Computed values

Within mTASK, Cs2KZrOF5 [I4mm] is found to have a calculated smallest direct gap of 6.966 eV.
rhombohedral Pd₄Mo [R3̄m] was studied in MACE-MPA-0 (machine-learned potential), where its shear modulus (Hill average) equals 59.41 GPa, its Young's modulus (Hill average) equals 159.9 GPa, its elastic constant C11 equals 270.3 GPa, its elastic constant C12 equals 141.5 GPa, its elastic constant C13 equals 101.8 GPa and its elastic constant C33 equals 320.9 GPa.
orthorhombic CoMn₅Si₆ [Immm] was studied in SevenNet-0 (machine-learned potential) (remark: not the ground state), where its shear modulus (Hill average) equals 61.49 GPa, its Young's modulus (Hill average) equals 167.6 GPa, its Poisson's ratio (Hill average) equals 0.363, its longitudinal speed of sound in a polycrystal equals 7.507 km/s, its transverse speed of sound in a polycrystal equals 3.479 km/s and its elastic Debye temperature equals 487.8 K.
Within r2SCAN, ScPt6Cd [P4/mmm] is found to have an elastic constant C33 of 290.1 GPa, an elastic constant C44 of 96.30 GPa, a Poisson's ratio (Hill average) of 0.334, a longitudinal speed of sound in a polycrystal of 4.295 km/s, a transverse speed of sound in a polycrystal of 2.144 km/s and an elastic Debye temperature of 284.9 K.
In the lab, unstrained InBi (P4/nmm) shows a volume of 29.88 Å³/atom (diffraction). tetragonal indium bismuthide (InBi) [P4/nmm] (ε_biax = +1.6% in the (110) plane) was studied in PBEsol (remark: doubtful: it relaxed to a cell whose proportions differ from the given one's by over 8%), where its volume equals 29.9 Å³/atom.
Within OFR2, SrO4 [C2/c] (remark: doubtful: it includes the strain energy of another functional's geometry) is found to have a formation energy of -1.14 eV/atom.
In experiments on unstrained Cu2ZnGeSe4 (phase not stated), the band gap is 1.63 eV (direct). stannite Cu2ZnGeSe4 [I-42m] (-1% biaxial strain in the (100) plane) was studied in r2SCAN (remark: doubtful: the gap is so narrow that the bands may be crossed or inverted), where its calculated band gap equals 0.09 eV.
Within HSE06+D3(BJ), trigonal Mo₃WS₂Se₆ [P3m1] is found to have an onset of strong absorption (10 per μm) of 2.124 eV, a reflectance at 589 nm of 39.88 %, a refractive index at 589 nm of 4.380, an extinction coefficient at 589 nm of 0.445, a refractive index at 193 nm of 1.843 and an extinction coefficient at 193 nm of 2.608.
tetragonal oxygen (O) [I4/mmm] (under 2 GPa) was studied in vdW-DF2, where its density of states within about 0.2 eV of the Fermi level equals 0.462 states/eV per atom and its mean Fermi velocity equals 4.805 10⁵ m/s.
Within PBEsol, CrPt4NiP [P4/mmm] is found to have an elastic constant C13 of 183.8 GPa, an elastic constant C33 of 318.7 GPa, an elastic constant C44 of 74.32 GPa, a largest spin moment on one atom of 2.724 μB, a Poisson's ratio (Hill average) of 0.350 and a longitudinal speed of sound in a polycrystal of 4.711 km/s.
In experiments on unstrained C6F4I2 (P21/c), the volume is 17.39 Å³/atom (180 K, diffraction). monoclinic C₆F₄I₂ [P2₁/c] (ε_biax = -1% in the (001) plane) was studied in rVV10, where its volume equals 17.2 Å³/atom.
Measurements on unstrained CaTiO3 (Pnma) find a band gap of 3.4 eV (single crystal). Within PBE0, tetragonal CaTiO3 [I4/mcm] (+2.4% uniaxial strain along [100]) is found to have a calculated band gap of 4.45 eV.